crystal; space group; case; method; remark; result; expt.
lead carbonate; Pmmn, orthorhombic; under 4 GPa pressure; LDA; -; theoretical smallest direct gap 3.606 eV; PbCO3 (Pnma) at ambient pressure: band gap 4.4 eV
Fe₂ZnSi; P4/mmm, tetragonal; uniaxially strained by +4.5% along [001]; LDA (VWN); -; "density of states within about 0.2 eV of the Fermi level 1.011 states/eV per atom; mean Fermi velocity 2.657 10⁵ m/s; spin polarisation near the Fermi level -57.92 %; largest spin moment on one atom 0.710 μB"; -
YLu2Hg3; P4/mmm; -; LAK; doubtful: it includes the strain energy of another functional's geometry; energy of formation -0.19 eV/atom; -
MoPt₃Co₂; P-6m2, hexagonal; -; r2SCAN; -; volume 14.1 Å³/atom; -
C₅₄H₅₈Ge₂; P-1, triclinic; -; LDA; doubtful: it includes the strain energy of another functional's geometry; energy of formation -0.09 eV/atom; -
V₃Mn₄Si; R-3m, rhombohedral; uniaxially strained by +1% along [1-100]; PBEsol; -; "density of states within about 0.2 eV of the Fermi level 0.594 states/eV per atom; spin polarisation near the Fermi level -43.06 %; largest spin moment on one atom 0.526 μB; energy relative to the unstrained cell 1.026 meV/atom; uniaxial stress, positive in tension 3.165 GPa"; -
K₂Ga₂As₃; P2₁/c, monoclinic; uniaxially strained by +1.5% along [100]; PBEsol; -; lowest optical phonon at the zone centre (negative if imaginary) 27.42 cm⁻¹; -
1T-vanadium disulfide; P-3m1, trigonal; -; rev-vdW-DF2; -; volume 16.7 Å³/atom; -
NbCoCu₄; F-43m, cubic; (001) biaxial strain, ε = +1.5%; r2SCAN; -; "density 9.007 g/cm³; mean distance to the nearest neighbour 2.472 Å; shortest distance from Nb to its first shell of neighbours 2.744 Å; longest distance from Nb to its first shell of neighbours 2.897 Å; strain normal to the (001) plane -1.260 %"; -
BrI; Cmcm, orthorhombic; (001) biaxial strain, ε = -2%; optPBE-vdW; doubtful: it relaxed to a cell whose proportions differ from the given one's by over 8%; theoretical smallest direct gap 1.234 eV; -
Al2B2PAs3; Cm; -; PET-OMat-S (machine-learned potential); -; volume 17.9 Å³/atom; -
CaCu₂O₂; I4₁/amd, tetragonal; -; PBEsol; -; volume 12.9 Å³/atom; -
Zn₃Hg₃S₄Te₂; P3m1, trigonal; -; Stillinger-Weber (force field); -; "elastic constant C44 21.25 GPa; Poisson's ratio (Hill average) 0.367; longitudinal speed of sound in a polycrystal 4.175 km/s; transverse speed of sound in a polycrystal 1.915 km/s; elastic Debye temperature 220.3 K"; -
SRO; I4/mcm, tetragonal; -; LDA+SOC; -; "density of states within about 0.2 eV of the Fermi level 0.721 states/eV per atom; largest spin moment on one atom 0.851 μB; largest orbital moment on one atom, in size 0.012 μB"; SrRuO3 (Pnma): ordered moment 1.4 μB (for Ru, neutron powder diffraction)
scandium(III) selenide; Fddd, orthorhombic; -; HSE06; -; theoretical band gap 1.49 eV; band gap 2.13 eV
TaNbPd₆; P2₁/m, monoclinic; under 8 GPa pressure; r2SCAN; -; density of states within about 0.4 eV of the Fermi level 0.510 states/eV per atom; -
FeAl; Pm-3m; +3% shear strain between [001] and [110]; r2SCAN; -; net moment 0.41 μB/atom; -
C₉H₉ClO₃; P2₁, monoclinic; under 2 GPa pressure; rVV10; doubtful: two programs disagree under rVV10; hole mass (harmonic mean over directions) 2.087 m_e; -
AmO2; Fm-3m; -; PBEsol+U; -; net moment 1.67 μB/atom; -
Ba₂SeH₂; I4/mmm, tetragonal; [100] axis strained by +1.6%, remaining dimensions unchanged; HSE06; -; "theoretical smallest direct gap 2.942 eV; energy relative to the unstrained cell 1.380 meV/atom; uniaxial stress, positive in tension 1.246 GPa"; -
BaSrAl₄O₈; P-31m, trigonal; -; SevenNet-l3i5 (machine-learned potential); -; energy of formation -3.07 eV/atom; -
hexagonal chromium disilicide; -; [11-20] axis strained by +2%, remaining dimensions unchanged; HSE06; -; "theoretical smallest direct gap 1.593 eV; energy relative to the unstrained cell 6.093 meV/atom; uniaxial stress, positive in tension 8.556 GPa"; unstrained CrSi2 (P6222): smallest direct gap 0.67 eV (optical absorption)
Heusler FeCo₂In; -; -; HSE06; -; volume 14.3 Å³/atom; volume 11.67 Å³/atom (diffraction)
ZrMoN₂; R-3m, rhombohedral; -; LDA; -; theoretical band gap 0.00 eV; -
PbBi₂O₆; P-31m, trigonal; under 7.5 GPa pressure; PBEsol; -; volume 14.6 Å³/atom; -
Fe3Ni5; R-3m; +1.6% biaxial strain in the (0001) plane, other dimensions held; PBEsol; -; "density of states within about 0.2 eV of the Fermi level 0.911 states/eV per atom; spin polarisation near the Fermi level -58.02 %; largest spin moment on one atom 2.555 μB; energy relative to the unstrained cell 8.499 meV/atom; mean in-plane stress, positive in tension 7.686 GPa"; -
Sn₃GeSe₄; R3m, rhombohedral; uniaxially strained by -0.5% along [0001]; PBEsol; -; "energy relative to the unstrained cell 0.071 meV/atom; uniaxial stress, positive in tension -0.154 GPa"; -
CoPt₃; I4/mmm, tetragonal; -; r2SCAN; -; net moment 0.77 μB/atom; Co0.25Pt0.75 (Pm-3m): saturation moment per atom 0.61 μB
Ti3Sb; Pm-3n; -2.4% biaxial strain in the (001) plane, other dimensions held; revTPSS; -; density of states within about 0.2 eV of the Fermi level 1.588 states/eV per atom; -
Sn4STe3; R3m; -; MACE-MPA-0 (machine-learned potential); -; "shear modulus (Hill average) 14.18 GPa; Young's modulus (Hill average) 36.38 GPa; elastic constant C11 49.61 GPa; elastic constant C12 15.62 GPa; elastic constant C13 22.47 GPa; elastic constant C33 32.95 GPa"; -
TaRu₆Al₅; Cmmm, orthorhombic; -; rev-vdW-DF2; doubtful: it includes the strain energy of another functional's geometry; energy of formation -0.65 eV/atom; -
NbGeC₂; P3m1, trigonal; -; vdW-DF-cx; -; theoretical band gap 0.00 eV; -